## Cl2 Mg1 [#136], (001) plane strained biaxially by +1%
PBE+D3 results
effective mass of electrons: 0.36 mₑ

## BaCaSn2O6 [P4/mmm]
MACE-MPA-0 (machine-learned potential) results
average volume per atom: 14 Å^3/atom

## Al2 B3 Mn2 Ti3 [#166]
DFT-PBE results
net magnetization: 0.3 μ_B/atom

## MgSnO2 [P4mm]
DFT-PBE results
remark: doubtful: it includes the strain energy of another functional's geometry
ΔHf: -1.7 eV/atom

## Pb5 S4 Se2 Sn1 [#12]
DFT-PBE results
ΔHf: -0.5 eV/atom

## N6 Nb5 Ta1 [#189], (0001) plane strained biaxially by +1.6%
DFT-PBEsol results
DOS within ~0.4 eV of EF: 0.226 states/eV per atom
energy relative to the unstrained structure: 11.55 meV atom⁻¹
average in-plane normal stress (+ tensile, − compressive): 11.17 GPa

## Mo1 S2 Se2 W1 [#187], +1.5% [1-100] uniaxial strain, lateral dimensions fixed
DFT (LDA) results
calculated VBM–CBM gap: 0.8 eV
observed: Mo1 S2 Se2 W1 (alloy, P63/mmc): optical gap 1.74 eV (nanostructure, UV-Vis absorbance)

## Cl6 Pt1 Rb2 Zn1 [#164]
DFT (r2SCAN) results
remark: doubtful: a missing or small moment may come from starting with too little spin, or none
ΔHf: -1.3 eV/atom